First-principles data

- Cs2RbGaF6 (R-3, No. 148): r2SCAN meta-GGA (remark: doubtful) static dielectric constant κ 8
- ScGaSe2O6F2 (Pm): DFT (PBEsol) static dielectric constant κ 12
- SbAlO3 (R3m, No. 160): DFT (PBEsol) static dielectric constant κ 19
- Y2SiGeO7 (P2_1/m, No. 11): r2SCAN meta-GGA static dielectric constant κ 10
- MgSc2ZrN4 (I-42m): r²SCAN+D3(BJ)-ATM static dielectric constant κ 11
- FrAgS (Cmcm, No. 63): DFT (PBEsol) static dielectric constant κ 8
- Rb2Zn2OSe2 (C2/m, No. 12), uniaxial [100] strain of +2%: r2SCAN meta-GGA static dielectric constant κ 9
- Ba2BO3Br (P-3m1, No. 164): DFT (PBEsol) static dielectric constant κ 9
- BaO (P6_3mc, No. 186): r2SCAN meta-GGA static dielectric constant κ 17; vs experiment: BaO (Fm-3m): static permittivity 34 (dielectric measurement up to radio frequencies)
- BeZn3Te4 (P-43m, No. 215), biaxially strained by +1.5% in the (111) plane, cell otherwise fixed: r2SCAN meta-GGA static dielectric constant κ 10
- ZnIn2SnO6 (R3), -1.2% uniaxial strain along [0001]: DFT (PBEsol) (remark: doubtful) static dielectric constant κ 14
- Li2ThSnSe4 (P2/m, No. 10), biaxially strained by -3% in the (001) plane: r2SCAN meta-GGA (remark: doubtful) static dielectric constant κ 39
- SrMg2TeO6 (R-3, No. 148), at a pressure of 10 GPa: r²SCAN+D4 static dielectric constant κ 10
- Ra3BaO4 (Cmmm, No. 65): r2SCAN meta-GGA static dielectric constant κ 116
- ordered Zn0.4Cd0.6Te (I-4m2, No. 119): DFT (PBEsol) (remark: doubtful) static dielectric constant κ 12
- BeAg2I2Br2 (Fmm2, No. 42): DFT (PBEsol) static dielectric constant κ 6